Computed values

NbW4Mo (Amm2, #38) by HSE12s+SOC → calculated band gap Eg 0.0 eV
Y2ScZrP4 (P2/m) by HSE → calculated band gap Eg 0.0 eV
β-TeO3 by HSE → calculated band gap Eg 2.9 eV [lab value: optical gap = 3.1 eV (at an unstated temperature, by diffuse reflectance)]
Ba3Ti2S7 (I4/mmm, #139) by LDA → calculated band gap Eg 0.0 eV
Cu3Ag3Al2 (P-62m, #189), constrained to the Au3Ag3Al2 lattice by LDA → calculated band gap Eg 0.0 eV
Ba2Sr2AsSbCl2 (P2/m, #10) by r²SCAN → calculated band gap Eg 1.2 eV
BaCo2F6 (P-31m, #162) by r²SCAN0 → calculated band gap Eg 6.4 eV
Na2CaSnSTe3 (Cm, #8) by rSCAN → calculated band gap Eg 1.4 eV
MgCd3S2Te2 (Fmm2, #42) by HISS+SOC → calculated band gap Eg 1.8 eV
CdHg2Zn3Te6 (P3m1, #156) by r²SCANh → calculated band gap Eg 0.9 eV
hcp Cd (P63/mmc, #194) by BLYP → calculated band gap Eg 0.0 eV [lab value: band gap = 0 eV (a metal, no gap)]
PbSn (P-6m2, #187) by HSEsol → calculated band gap Eg 0.0 eV
NaAgAl2S2Te2 (C2, #5) by HSE → calculated band gap Eg 2.7 eV
ZrTi2Pd (P4/mmm) by r²SCAN → calculated band gap Eg 0.0 eV
CdAs2 (I4122, #98), uniaxial strain ε = -0.8% along [001] by LDA → calculated band gap Eg 0.3 eV [lab value: unstrained CdAs2 (I4122): band gap = 1.0 eV (298 K)]
NaMoTl2F6 (Fm-3m, #225), under biaxial strain of +2% in the (111) plane, other dimensions fixed by EV93 → calculated band gap Eg 1.6 eV
Rb3YCl6 (R-3, #148) by HSE → calculated band gap Eg 6.5 eV
BaAu3Ga (I4mm, #107) by r²SCAN → calculated band gap Eg 0.0 eV
α-CuInSe2 by TASK → calculated band gap Eg 0.5 eV [lab value: band gap = 1.04 eV (298 K)]
InBiS2 (R3m, #160) by HSE → calculated band gap Eg 1.2 eV
MgCd3Hg2Te6 (P3m1, #156) by r²SCAN → calculated band gap Eg 0.5 eV
YGa4AlN6 (P3m1, #156) by HSE → calculated band gap Eg 3.0 eV
Mg4SSe2Te (P-4m2, #115), uniaxial strain ε = +1.6% along [110] by EV93 → calculated band gap Eg 2.8 eV
In2Ga2S3Se (R3m, #160), under biaxial strain of +2% in the (0001) plane, other dimensions fixed by r²SCAN0 → calculated band gap Eg 2.2 eV